Crystal  Space group  System  Functional  Result  measured
Sr₂HfZrO₆  I4/m, #87  -  GGA-PBEsol  E_form -3.46 eV atom⁻¹  -
zinc-blende GaN  -  +2.25% uniaxial strain along [111], other dimensions held  HSE06@PBE  calculated energy band gap 2.52 eV  unstrained GaN (zincblende, F-43m): band gap 3.23 eV (direct, modulated photoreflectance)
cubic perovskite KNbO₃  -  -  GGA-PBEsol  mean atomic volume 12.6 Å^3/atom  KNbO3 (P4mm): volume 12.98 Å³/atom (diffraction)
CsLaSn2S6  P4/mmm  -  GGA-PBEsol  mean atomic volume 24.8 Å^3/atom  -
CuNi₃  Pm-3m, #221  -  DFT-LDA  lowest ω_opt(Γ) (< 0 if imaginary) 214.2 cm-1  -
Pb₂HfRuO₆  I4mm, #107  -  GGA-PBEsol  mean density of states in a window of roughly ±0.2 eV centred on E_F 0.305 states/eV per atom; spin polarization near E_F -80.35 %; maximum spin magnetic moment on a single atom 1.356 Bohr magnetons  -
Ta₃Sn  Pm-3n, #223  +1.2% biaxial strain in the (001) plane  DFT-LDA  mean density of states in a window of roughly ±0.2 eV centred on E_F 1.139 states/eV per atom  -
YVB4  Pmmm  -  PET-OMAD-S (machine-learned potential)  bulk modulus B 193 GPa  -
SnSi7C8  P3m1  -0.8% biaxial strain in the (0001) plane  RPBE  calculated lowest direct band-gap energy E_dir 2.604 eV  -
zinc-blende SnGe  -  at 4 GPa  GFN1-xTB (tight binding)  mean atomic volume 26.8 Å^3/atom  -
Pb₅S₄Se  I-4m2, #119  -  PET-OMat-S (machine-learned potential)  mean atomic volume 37.2 Å^3/atom  -
Ru₃Pt  Pm-3m, #221  -  GGA-PBEsol  bulk modulus B 336 GPa  -